Calculations on an isolated sheet of ordered In0.5Ga0.5Se (same cell size and shape as InGaS2) with PBEsol yield a mean NN distance of 2.518 Å, a distance between the outermost atomic planes of 5.251 Å and an avg. NN distance at the Se site (3 neighbors) of 2.518 Å.
Calculations on lanthanum hexaboride (LaB6) (space group No. 221) (pressurized to 8 GPa) with PBEsol yield a lowest optical phonon frequency at Γ (imaginary shown as negative) of 203.9 cm⁻¹.
With PBEsol, we obtain for Mo2 Ru1 Si6 (space group No. 164) (pressurized to 1.5 GPa) a density of electronic states g(E) within roughly 0.2 eV on either side of the Fermi level of 0.534 states/eV per atom.
Calculations on Hf2 O8 Ti1 Zr1 (space group No. 25) with PBE yield a direction-averaged hole mass mh (harmonic mean) of 2.886 m0.
With PBE, we obtain for ordered Cd0.5Hg0.5S (space group No. 5) a D_calc of 6.563 g/cm^3, a mean NN distance of 2.460 Å, a lattice parameter a of 20.40 Å, a lattice parameter b of 4.152 Å, a length of lattice vector c of 7.202 Å and a β (conventional cell) of 110.2 degrees.
With MS2, we obtain for Cl6 Ga1 Li1 Pd1 (space group No. 163) a density of electronic states g(E) within roughly 0.4 eV on either side of the Fermi level of 0.490 states/eV per atom.
With PBE, we obtain for Au1 O7 Ru1 V2 (space group No. 5) (remark: doubtful) a density of electronic states g(E) within roughly 0.4 eV on either side of the Fermi level of 0.335 states/eV per atom and a spin polarization P close to the Fermi level of -62.05 %.
Calculations on Fe1 Mn1 Ni3 Pd3 (space group No. 10) with LDA yield a density of electronic states g(E) within roughly 0.2 eV on either side of the Fermi level of 0.763 states/eV per atom, a spin polarization P close to the Fermi level of -33.68 % and a maximum local spin moment of 3.426 Bohr magnetons.
With PBE+U, we obtain for Cr3 F6 Na1 O2 (space group No. 14) a magnetic moment per atom of 0.25 μ_B/atom.
Calculations on Hf1 O6 Zr2 (space group No. 164) with LAK yield a direction-averaged hole mass mh (harmonic mean) of 0.719 m0.
Calculations on Fe (space group Im-3m) (started as Fmmm) with PBE yield a density of electronic states g(E) within roughly 0.2 eV on either side of the Fermi level of 0.917 states/eV per atom, a mean Fermi speed of 4.389 10⁵ m/s, a spin polarization P close to the Fermi level of 41.31 % and a maximum local spin moment of 2.078 Bohr magnetons. When Fe (Im-3m) is measured, the ordered moment is 2.2 μB (bcc, for Fe, 0 K, neutron diffraction).
With PET-OMat-S (machine-learned potential), we obtain for Cu3 Fe1 Zr2 (space group No. 166) a C44 of 56.08 GPa, a Poisson's ratio νH in the Hill approximation of 0.344, a polycrystalline longitudinal sound velocity of 4.739 km/s, a vt (polycrystal) of 2.314 km/s and a ΘD (elastic) of 315.3 K.
Calculations on Be3 S4 Se2 Zn3 (space group No. 8) with PBE yield a lattice parameter a of 6.448 Å, a lattice parameter b of 11.17 Å, a length of lattice vector c of 6.453 Å, a D_calc of 3.860 g/cm^3, a mean NN distance of 2.190 Å and a β (conventional cell) of 109.4 degrees.
With r2SCAN, we obtain for Ag1 Sn3 Zr5 (space group No. 193) a D_calc of 7.802 g/cm^3, a mean NN distance of 2.931 Å, a lattice parameter a of 8.732 Å, a length of lattice vector c of 5.931 Å and an avg. NN distance at the Ag site (8 neighbors) of 2.911 Å.
With PET-OMAD-S (machine-learned potential), we obtain for N2 O1 Zr2 (space group No. 9) an atomic volume of 12.6 Å^3/atom.
Calculations on galena (lead monosulfide) (space group No. 225) with PBEsol yield an atomic volume of 25.6 Å^3/atom. Measurements on it find a volume of 26.06 Å³/atom (250 K, diffraction).